First-principles data

DFT-LDA run on hexagonal GaAg3 (P-6m2) finished: calculated band-gap energy = 0.00 eV
PBE0-1/3 run on trigonal ordered GaP0.5As0.5 (P3m1), [11-20], [1-100] shear strain component = +3.38% finished: calculated band-gap energy = 2.62 eV [measured: unstrained GaP0.5As0.5 (alloy, F-43m): band gap = 2.0 eV (300 K)]
TPSS run on rhombohedral PdPt2Sb2 (R-3m) finished: calculated band-gap energy = 0.00 eV
HSE06 hybrid DFT run on MoWRh6 (P-6m2) finished: calculated band-gap energy = 0.00 eV
rVV10 run on rhombohedral Sr2CuZn (R3m), constrained to the Ba2CuZn lattice finished: calculated band-gap energy = 0.00 eV
HSE06 hybrid DFT run on tetragonal PbSn4SeTe4 (I4mm) finished: calculated band-gap energy = 0.36 eV
AM05 run on trigonal ordered Sn0.25Ge1.75C (P3m1), -0.5% [11-20] uniaxial strain finished: calculated band-gap energy = 0.00 eV
DD-RSH-CAM run on Sc2InAlN4 (P3m1) finished: calculated band-gap energy = 2.99 eV
r2SCAN meta-GGA run on monoclinic Cd2OS (Cm) finished: calculated band-gap energy = 0.56 eV
optB88-vdW run on orthorhombic Ta5Ru (Cmmm), +1.5% [100] uniaxial strain finished: calculated band-gap energy = 0.00 eV
vdW-DF-C09 run on orthorhombic SO2 (P212121) finished: calculated band-gap energy = 2.08 eV
HSE06 hybrid DFT run on Sr3Al2As4 (C2/c), +0.75% biaxial strain in the (100) plane finished: calculated band-gap energy = 1.84 eV